DFT results

Task: estimate the DFT (PBEsol) result for ScGa₂AlO₆ [R3, no. 146].
Answer: hole mass (harmonic mean over directions) 2.047 m_e

Task: estimate the vdW-DF-cx result for MoRu [P6̄m2, no. 187].
Answer: density of states within about 0.2 eV of the Fermi level 0.898 states/eV per atom and mean Fermi velocity 5.100 10⁵ m/s

Task: estimate the DFT-LDA result for CdO [P4/nmm, no. 129] (remark: doubtful).
Answer: density of states within about 0.2 eV of the Fermi level 0.131 states/eV per atom

Q: What does Stillinger-Weber (force field) give for Zn2STe [R3m] (+0.8% biaxial strain in the (0001) plane)?
A: The energy relative to the unstrained cell is 1.939 meV/atom and the mean in-plane stress, positive in tension is 1.553 GPa.

Q: What does DFT (PBE) give for a free-standing 2D crystal of NbWS₄ (in-plane uniaxial ε = +2%, ⊥ shortest lattice translation)?
A: The density of states within about 0.2 eV of the Fermi level is 0.445 states/eV per atom.

Q: What does r2SCAN meta-GGA give for Ti₂InN MAX phase?
A: The volume is 14.4 Å³ per atom.

Q: What does PET-OMat-S (machine-learned potential) give for ordered Hf₀.₅Ti₀.₅WO₄ [P2/m, no. 10] (under biaxial strain of -1.2% in the (001) plane) (remark: doubtful: it relaxed to a cell whose proportions differ from the given one's by over 8%)?
A: The volume is 12.0 Å³ per atom.

Q: What does DFT (PBE) give for Cr₂₁Ga₂C₆ [Fm3̄m, no. 225]?
A: The energy of formation is -0.04 eV per atom.

Task: estimate the HSE06@PBE result for MgZnGeO₄ [Imma, no. 74].
Answer: computed band gap 3.73 eV

Task: estimate the LAK result for cubic CsPbCl₃ [Pm3̄m, no. 221].
Answer: volume 36.9 Å³ per atom
Experimentally, CsPbCl3 (Pm-3m) has a volume of 35.22 Å³/atom (diffraction).

Task: estimate the DFT (PBE) result for AgCu11Al4 [P-4m2] (at 9 GPa).
Answer: volume 12.2 Å³ per atom

Task: estimate the MACE-MPA-0 (machine-learned potential) result for MgCdZn2O4 [C2] (C2 order).
Answer: energy of formation -1.73 eV per atom

Task: estimate the r2SCAN meta-GGA result for Ge₂Sc₂S₂Te₃ [Cm, no. 8] (at 3 gigapascals).
Answer: hole mass (harmonic mean over directions) 0.326 m_e

Q: What does EAM (force field) give for NiCuAl [P3m1, no. 156] (remark: doubtful: it relaxed to a cell whose proportions differ from the given one's by over 8%)?
A: The volume is 13.1 Å³ per atom.

Task: estimate the DFT (PBE) result for Ag₂O₃ [Fdd2, no. 43].
Answer: longest distance from Ag to its first shell of neighbours 2.073 Å

Task: estimate the DFT (PBE) result for GeZr₃O₈ [C222, no. 21].
Answer: lowest optical phonon at the zone centre (negative if imaginary) 112.1 cm⁻¹